First-principles data

NbCrS4, ultrathin sheet by LDA -> magnetization M 0.06 μ_B/atom
monoclinic TiSi2O6 (C2), -1.5% biaxial strain parallel to (001) by GGA-PBE (remark: without LO-TO splitting) -> highest Γ-point phonon frequency 1080 1/cm
orthorhombic MgSn3O4 (Amm2), ε_biax = +1.6% in the (001) plane, all other strains zero by LAK -> computed bandgap 1.35 eV
InGaNSb (P3m1), +3% biaxial strain in the (0001) plane by MACE-MPA-0 (machine-learned potential) -> average volume per atom 23.4 Å^3/atom
CaIrO3-type gallium oxide (Cmcm) by PBE+D3 (remark: doubtful: it includes the strain energy of another functional's geometry) -> relative energy vs. the R-3c polymorph 232.1 meV/atom
monoclinic Zn2Mg3O5 (C2/m), -1.6% biaxial strain parallel to (001) by PBE+D4 -> electron effective mass 0.28 mₑ
Sr2ZrHfO6 (P4mm) by GGA-PBEsol -> formation energy per atom -3.42 eV atom⁻¹
GeSiO4 (C2), -1.5% uniaxial strain along [100] by GGA-PBE -> longest Si–neighbour distance in the first coordination sphere 1.647 Å, mean transverse strain ε_trans 0.428 %
B5AlN6 (P3m1) by PET-OMAD-S (machine-learned potential) -> formation energy per atom -1.16 eV atom⁻¹
tetragonal lanthanum copper oxyselenide (P4/nmm), -1.6% biaxial strain parallel to (001) by GW (G0W0 from PBE) -> computed bandgap 2.55 eV; vs lab value: unstrained LaCuOSe (P4/nmm): band gap = 2.8 eV (direct)
tetragonal Al2AgCuSe4 (I-4), -1% biaxial strain parallel to (001) by GGA-PBEsol -> out-of-plane strain normal to (001) 1.337 %
Sc4IrCuAl2 (R-3m), +1% biaxial strain in the (0001) plane by SevenNet-0 (machine-learned potential) -> average volume per atom 18.6 Å^3/atom
MgZnTe2 (P3m1) by GGA-PBEsol (remark: doubtful) -> static k value 9.7
GeSi2N4 (Pm) by GFN1-xTB (tight binding) -> hole effective mass m_h* harmonically averaged over directions 1.985 mₑ
LiSbSe2 (I41/amd), +1.5% biaxial strain in the (100) plane by r²SCAN -> computed bandgap 0.00 eV
BaSrHf2O6 (P4/mmm), +2% uniaxial strain along [010] by r²SCAN -> elastic strain energy 4.439 meV/atom, axial stress under uniaxial loading (tensile positive) 4.979 GPa
orthorhombic bismuth tungstate (Aea2), -0.8% uniaxial deformation along [001] by SevenNet-0 (machine-learned potential) -> elastic strain energy 0.360 meV/atom, axial stress under uniaxial loading (tensile positive) -1.009 GPa
SnMgS2, ultrathin sheet, uniaxial strain of +4% parallel to the shortest primitive vector by HSE06@PBE -> computed min. direct gap 2.420 eV
orthorhombic GaIn2Sb3 (Imm2) by PET-OMat-S (machine-learned potential) -> formation energy per atom -0.11 eV atom⁻¹
HfZrO4 (P-4m2) by GGA-PBEsol (remark: doubtful) -> hole effective mass m_h* harmonically averaged over directions 1.652 mₑ
cubic MnTiLa2O6 (Fm-3m) by WC -> computed bandgap 0.00 eV
orthorhombic lead zirconate (Amm2), -0.5% biaxial strain parallel to (010) by GGA-PBEsol -> average volume per atom 14.4 Å^3/atom; vs lab value: unstrained PbZrO3 (Amm2): volume = 14.36 Å³/atom (diffraction)
trigonal VTaCN (P31m) by GGA-PBE -> electronic DOS in a window of about ±0.4 eV centered on the Fermi energy 0.608 states/eV per atom
monoclinic PtTi4Si3 (Pm) by SevenNet-l3i5 (machine-learned potential) -> average volume per atom 15.7 Å^3/atom
BiSbSTe2 (Cm), -0.8% biaxial strain in the (100) plane by PET-OMat-S+D3(BJ) (machine-learned potential) -> average volume per atom 29.6 Å^3/atom
AgCo3 (Pm-3m) by GGA-PBE -> second-order elastic constant C12 132.4 GPa, second-order elastic constant C44 104.1 GPa, highest spin moment of any atom 1.766 μ_B, ν_H 0.300, v_L (polycrystal) 5.311 km/s, shear sound speed (polycrystalline) 2.840 km/s
MnZnO2 (P-6m2) by rigid-ion Morse (force field) (remark: not the ground state) -> average volume per atom 11.9 Å^3/atom
nickel bromide, ultrathin sheet, uniaxial strain of -2% in the sheet plane, transverse to the shortest primitive vector by GGA-PBEsol -> magnetization M 0.67 μ_B/atom
Zn3PbSn2P6 (P-4m2), -3.6% biaxial strain in the (100) plane by HSE03 -> computed min. direct gap 0.462 eV
orthorhombic Al2Ga2SbAs3 (Fmm2), at p = 3 GPa by GGA-PBEsol -> average volume per atom 23.3 Å^3/atom
tetragonal CoPtSi2 (P4/mmm) by GGA-PBEsol -> incompressibility 221 GPa
cubic Ga4C (P-43m), at p = 8 GPa by LDA -> average volume per atom 13.9 Å^3/atom